## W5Ta (P4/mmm), +2% biaxial strain in the (001) plane, other dimensions held
SG4 results
density of states within about 0.2 eV of the Fermi energy: 0.388 states/eV per atom
total energy per atom referenced to zero strain: 26.61 meV per atom
half-trace of the in-plane stress tensor (compression negative): 12.79 GPa

## Ru2Ni3 (Immm)
PBEsol+DMFT results
max. long-lived d moment (PM state): 0.211 Bohr magnetons
largest instantaneous d-shell magnetic moment: 1.576 Bohr magnetons
quasiparticle mass enhancement 1/Z: 1.442

## NbSi3C4 (Amm2, No. 38), under 6 GPa pressure
GFN1-xTB (tight binding) results
volume per atom: 11.5 Å³/atom

## Co3Mn2Pd2Ni (P-4m2, No. 115)
WC results
net spin moment: 1.46 μB per atom

## CsTiI3 (P6_3/mmc, No. 194)
DFT-LDA results
net spin moment: 0.27 μB per atom

## Fe3Sn (P6_3/mmc, No. 194), biaxial ε∥ = -0.5%, (10-10) plane
DFT (PBEsol) results
c lattice constant: 4.232 Å
ρ_calc: 9.057 g/cm3
avg. NN distance rNN: 2.494 Å
minimum distance from Fe to its nearest neighbors: 2.434 Å
longest Fe–neighbour distance in the first coordination sphere: 2.924 Å
lattice strain perpendicular to the (10-10) planes: 0.511 %
measured: unstrained Fe3Sn (P63/mmc): a = 5.464, c = 4.353 Å (powder, X-ray diffraction)

## C4H4I2ZnN2 (C2/c, No. 15), using the C4H4I2HgN2 cell parameters
HSE06+D3(BJ) results
computed VBM–CBM gap: 2.62 eV

## Zr3SnSe2Te6 (P2/m, No. 10)
rev-vdW-DF2 results
computed VBM–CBM gap: 0.00 eV